Calculated properties

Mn₂Fe₂PtNi₃ in Amm2, +0.5% uniaxial deformation along [100] by DFT-PBEsol => calculated energy band gap 0.00 eV
Ba2TiFeO6 in P4/mmm, on the lattice of Sr2TiFeO6 by WC => DOS within ~0.2 eV of E_F 0.166 states/eV per atom, near-E_F spin polarization -47.76 %, maximum local spin moment 2.641 μB
ordered In₀.₅Al₀.₅B₂N₃ in P3m1 by PET-OMat-S (machine-learned potential) => volume per atom 8.2 A^3/atom
W₂CuAl₅ in P4/mmm, (110) biaxial strain, ε = +0.8% by SCAN (remark: doubtful) => DOS within ~0.2 eV of E_F 0.099 states/eV per atom
C14 ZrOs₂, under 4.5 GPa by DFT-r2SCAN => volume change -1.525 %
HfZrCN in P4/mmm by PET-OMAD-S (machine-learned potential) => volume per atom 12.0 A^3/atom
BaAu₅ in P6/mmm by DFT (LDA) => volume per atom 20.8 A^3/atom [measured: volume = 21.23 Å³/atom (diffraction)]
tetragonal BaTiO₃ in P4mm, (110) in-plane biaxial strain of +1.6%, no out-of-plane cell relaxation by TASK => calculated E_g (direct) 2.979 eV [measured: unstrained BaTiO3 (P4mm): smallest direct gap = 3.05 eV (298 K, optical absorption)]
CoZrN₂Cl in F222, (001) biaxial strain, ε = +3.6% by DFT-PBEsol (remark: doubtful) => strain energy E_s 13.47 meV atom⁻¹
PdPt3 in Pm-3m by DFT-PBEsol => DOS within ~0.2 eV of E_F 1.790 states/eV per atom, G_VRH 71.93 GPa, VRH-averaged elastic modulus E 198.2 GPa, C11 338.8 GPa, C12 234.8 GPa, C44 89.42 GPa
AlBNAs in R3m by DFT-PBEsol (remark: without LO-TO splitting) => maximum zone-center phonon frequency (no LO-TO splitting) 863 cm⁻¹
ScGe₂SbTe₅ in P3m1, (0001) biaxial strain, ε = -0.75% by rev-vdW-DF2 => volume per atom 28.9 A^3/atom
zinc-blende SiGe in F-43m, -1.6% biaxial strain in the (001) plane by DFT-PBEsol => lowest optical phonon frequency at Γ (imaginary shown as negative) 413.0 cm⁻¹, mean high-frequency relative permittivity 14.78
TiPdNi₂Si₄ in Pm, (001) biaxial strain, ε = -2% by DFT (LDA) => DOS within ~0.2 eV of E_F 0.554 states/eV per atom, strain energy E_s 5.424 meV atom⁻¹, average in-plane stress (tensile positive) -3.355 GPa
ordered Cd₀.₅Zn₀.₅O in P4̄m2, in the MgZnO₂ lattice by DFT-PBEsol (remark: without LO-TO splitting) => maximum zone-center phonon frequency (no LO-TO splitting) 593 cm⁻¹
scheelite-type NaO₄I, (001) biaxial strain, ε = +3% by DFT-PBE => calculated E_g (direct) 1.955 eV